MgZnHg6SeSTe6 (R3m), +1.5% biaxial strain in the (0001) plane, other dimensions held by GGA-PBEsol => energy relative to the unstrained cell 3.912 meV/atom, mean in-plane stress, positive in tension 1.334 GPa
2H-carborundum, started as wurtzite by WC => energy relative to the P3m1 structure 4.28 meV/atom
RuFeZn2 (P4/mmm), at 6 GPa by PW91 (remark: doubtful) => net magnetic moment 0.79 μB/atom
Mg3ZnO4 (Pm-3m), +2.4% uniaxial strain along [111] by GW (G₀W₀@PBE) => calculated smallest direct gap 5.243 eV
CaZn2P2 (P-3m1) by GGA-PBE => volume 19.2 Å³/atom; vs experiment: volume = 19.31 Å³/atom (diffraction)
TiMo2ReS8 (Imm2) by rSCAN => density of states within about 0.4 eV of the Fermi level 0.167 states/eV per atom
In4PAs3 (Amm2) by GGA-PBEsol => lattice constant a 4.267 Å, lattice constant b 8.538 Å, lattice constant c 12.08 Å, density 5.397 g/cm³, mean distance to the nearest neighbour 2.594 Å
TiMoCSn (Pmm2) by PET-OMAD-S (machine-learned potential) (remark: without LO-TO splitting) => highest zone-center phonon frequency 653 cm-1
MnNiAl2 (P4/mmm) by GGA-PBE => volume 12.6 Å³/atom
CuAl2-type Zr2Ni, -0.8% biaxial strain in the (001) plane by BLYP => volume 19.0 Å³/atom; vs experiment: unstrained Zr2Ni (I4/mcm): volume = 18.47 Å³/atom (diffraction)
chromous bromide (C2/m), at 3 GPa by LDA (VWN) (remark: not the ground state) => largest spin moment on one atom 3.525 μB
CdMgGa4O8 (F-43m), +2% biaxial strain in the (001) plane, other dimensions held by SevenNet-0 (machine-learned potential) => energy relative to the unstrained cell 9.151 meV/atom, mean in-plane stress, positive in tension 6.127 GPa
Sr3O2Se (P-3m1) by GGA-PBEsol => calculated band gap 1.54 eV
MgZn3SnO6 (R3m), +1% uniaxial strain along [1-100], other dimensions held by GGA-PBE => energy relative to the unstrained cell 0.643 meV/atom, uniaxial stress, positive in tension 2.000 GPa
TiAgAl2 (R3m), on the lattice of TiCuAl2 by GGA-PBE => density of states within about 0.2 eV of the Fermi level 0.632 states/eV per atom, mean Fermi velocity 3.031 10⁵ m/s, Drude plasma energy (mean over directions) 3.854 eV, Drude plasma energy (in the basal plane) 4.399 eV, resistivity times mean free path, ρλ (mean over directions) 15.82 10⁻¹⁶ Ω m², resistivity times mean free path, ρλ (in the basal plane) 12.94 10⁻¹⁶ Ω m²
Nb2Zr2N3 (I4/mmm) by GGA-PBE => volume 12.9 Å³/atom
SnGeSeTe (P4mm), +3% uniaxial strain along [100] by SevenNet-l3i5 (machine-learned potential) => volume 29.4 Å³/atom
Y2ScAlO6 (P-6m2), at 1.5 GPa by r²SCAN => calculated smallest direct gap 3.722 eV
beta-InSe (P63/mmc), +1.6% biaxial strain in the (0001) plane, other dimensions held by PBE+D3(BJ) => energy relative to the unstrained cell 3.697 meV/atom, mean in-plane stress, positive in tension 1.230 GPa
NiAs-type IrSn, +4.5% uniaxial strain along [1-100] by GGA-PBE => volume 20.1 Å³/atom; vs experiment: unstrained IrSn (P63/mmc): volume = 19.05 Å³/atom (diffraction)
bcc titanium by GGA-PBE => density of states within about 0.2 eV of the Fermi level 2.300 states/eV per atom, mean Fermi velocity 2.957 10⁵ m/s
Ge2Sb2S5 (Cm), +2% biaxial strain in the (001) plane, other dimensions held by GGA-PBEsol (remark: doubtful: the gap is so narrow that the bands may be crossed or inverted) => calculated smallest direct gap 0.087 eV
spinel dicobalt silicate, +2.4% biaxial strain in the (110) plane, other dimensions held by rigid-ion Morse (force field) => energy relative to the unstrained cell 13.31 meV/atom, mean in-plane stress, positive in tension 8.617 GPa
PtAu (P-6m2), +1% uniaxial strain along [0001] by MS2 => volume 15.9 Å³/atom
zinc germanium dinitride (P21/c) by GGA-PBE => formation energy -0.09 eV/atom
Co2PdSi6 (P-3m1) by GGA-PBEsol (remark: doubtful: it includes the strain energy of another functional's geometry) => formation energy -0.45 eV/atom
2H-tungsten(IV) telluride (P63/mmc) by optB88-vdW => volume 27.3 Å³/atom
NaLiI6O16 (P-4), at 2.5 GPa by HSE06+D3(BJ) => calculated smallest direct gap 4.098 eV
CuSO4 (Pmn21) by GGA-PBEsol => density 4.019 g/cm³, mean distance to the nearest neighbour 1.573 Å, lattice constant a 5.448 Å, lattice constant b 5.045 Å, lattice constant c 4.798 Å, mean distance from the Cu site to its 6 nearest neighbours 2.105 Å; vs experiment: CuSO4 (chalcocyanite, Pnma): density = 3.902 g/cm³ (synthetic, from X-ray cell)
AgCu7O4 (R-3m) by PBE+D3(BJ) => calculated smallest direct gap 0.332 eV
C15 ScNi2 by r²SCAN => volume 13.4 Å³/atom; vs experiment: volume = 13.72 Å³/atom (diffraction)
CoAu2Cu (C2/m), +6.75% shear strain between [100] and [010] by GGA-PBEsol => mean distance to the nearest neighbour 2.612 Å, shortest distance from Cu to its first shell of neighbours 2.625 Å, longest distance from Cu to its first shell of neighbours 2.838 Å